Calculated properties

With r2SCAN+U, we obtain for triclinic VSb2O6(OH) (P-1, triclinic) a calculated direct gap Eg^dir of 1.60 eV. With r2SCAN+U, we obtain for triclinic RbMnF6 (P-1, triclinic) a calculated direct gap Eg^dir of 0.37 eV. With HSE06, we obtain for orthorhombic KCuS (Pnma, orthorhombic) a calculated direct gap Eg^dir of 2.98 eV. With HSE06+D3, we obtain for CdBr2 (R-3m) a calculated direct gap Eg^dir of 1.61 eV and a volumetric mass density of 4.61 g/cm³. Measurements on CdBr2 (hexagonal) find a density of 5.192 g/cm³. Calculations on orthorhombic rubidium lead trichloride (RbPbCl3) (Pnma, orthorhombic) with HSE06 yield a calculated direct gap Eg^dir of 4.41 eV. Calculations on tetragonal Cu2GaAlS4 (P-4m2, tetragonal) with r2SCANh yield a calculated direct gap Eg^dir of 2.04 eV and a volumetric mass density of 3.96 g/cm³. With HSE06, we obtain for trigonal Rb2LiAlF6 (P-3m1, trigonal) a calculated direct gap Eg^dir of 9.11 eV and a volumetric mass density of 3.47 g/cm³. With HSE06, we obtain for Pb2ZrTiO6 (R3) a calculated direct gap Eg^dir of 3.86 eV. With r2SCAN, we obtain for SrOs2O6 (C2/m) a calculated direct gap Eg^dir of 0.77 eV. With HSE06, we obtain for rhombohedral Li2ThSe3 (R3, rhombohedral) a calculated direct gap Eg^dir of 3.51 eV. Calculations on monoclinic bismuth(III) oxide (Bi2O3) (C2/c, monoclinic) with HSE06 yield a calculated direct gap Eg^dir of 3.29 eV. Measurements on Bi2O3 (β, tetragonal, P-421c) find a band gap of 2.58 eV. With r2SCAN+U, we obtain for InGaO3 (R3c) (no spin) a calculated direct gap Eg^dir of 2.51 eV. As measured, InGaO3 (β-Ga2O3 type, C2/m) has a band gap of 3.3 eV (approximate). With HSE06+D3, we obtain for infinite-layer SrCuO2 a calculated direct gap Eg^dir of 2.75 eV and a volumetric mass density of 5.98 g/cm³. Measurements on SrCuO2 (Cmcm) find an optical gap of 1.42 eV (roughly, for light polarised along the Cu–O chains, at 300 K, by optical absorption and photoreflectance, on a single crystal) and a density of 5.32 g/cm³ (single crystal, X-ray density). With HSE06, we obtain for Fe2O(PO4) (I41md) a calculated direct gap Eg^dir of 1.36 eV and a volumetric mass density of 4.13 g/cm³. As measured, Fe2O(PO4) (Pnma) has a density of 4.18 g/cm³ (single crystal, direct density measurement). Calculations on ferroelectric cesium dihydrogen phosphate with r2SCAN yield a calculated direct gap Eg^dir of 6.06 eV. Calculations on tetragonal MnFe2Se4 (I-42m, tetragonal) with HSE06 yield a calculated direct gap Eg^dir of 1.69 eV. With HSE06, we obtain for CsPrHgSe3 (Cmcm) (remark: 4f levels left out) a calculated direct gap Eg^dir of 2.24 eV. With r2SCAN, we obtain for monoclinic Na2Cu2TeO6 (C2/m, monoclinic) a calculated direct gap Eg^dir of 1.65 eV. Calculations on rhombohedral Bi2GeTe4 (R-3m, rhombohedral) with HSE06 yield a calculated direct gap Eg^dir of 0.87 eV. Experimentally, it has a band gap of 0.18 eV. Calculations on hexagonal KBeSb (P-6m2, hexagonal) with HSE06 yield a calculated direct gap Eg^dir of 1.81 eV. Calculations on orthorhombic Ba2ZnAs2 (Ibam, orthorhombic) with r2SCANh yield a calculated direct gap Eg^dir of 1.50 eV and a volumetric mass density of 5.29 g/cm³. Calculations on SnO (P-43m) with PBE yield a calculated direct gap Eg^dir of 1.67 eV. Experiment gives SnO (P4/nmm) a smallest direct gap of 2.27 eV. Calculations on vaterite-type yttrium borate (C2/c, monoclinic) with HSE06 yield a calculated direct gap Eg^dir of 7.22 eV, a volumetric mass density of 4.53 g/cm³ and a signed distance to the hull of all other phases (positive above) of -94 meV/atom. With HSE06, we obtain for rhombohedral TmLuO3 (R-3, rhombohedral) (remark: 4f levels left out) a calculated direct gap Eg^dir of 5.95 eV. Calculations on Mn5P3N8 (P1) with r2SCAN yield a calculated direct gap Eg^dir of 0.96 eV. Calculations on chalcopyrite AGSe with HSE06 yield a calculated direct gap Eg^dir of 1.40 eV. Measurements on it find a band gap of 1.83 eV. With HSE06, we obtain for triclinic TaSi2PN6 (P-1, triclinic) a calculated direct gap Eg^dir of 2.75 eV. Calculations on 1T-SnSeS with HSE06 yield a calculated direct gap Eg^dir of 2.19 eV. With HSE06, we obtain for tetragonal Pb2OF2 (P42/mcm, tetragonal) a calculated direct gap Eg^dir of 3.95 eV. With HSE06, we obtain for orthorhombic lithium antimonate (LiSbO3) (Pnna, orthorhombic) a calculated direct gap Eg^dir of 4.38 eV, a volumetric mass density of 5.43 g/cm³ and a signed distance to the hull of all other phases (positive above) of -56 meV/atom. With r2SCAN+U, we obtain for orthorhombic RbCrZrF7 (Amm2, orthorhombic) a calculated direct gap Eg^dir of 1.73 eV. Calculations on Li4AgCl5 (P21) with HSE06 yield a calculated direct gap Eg^dir of 5.45 eV.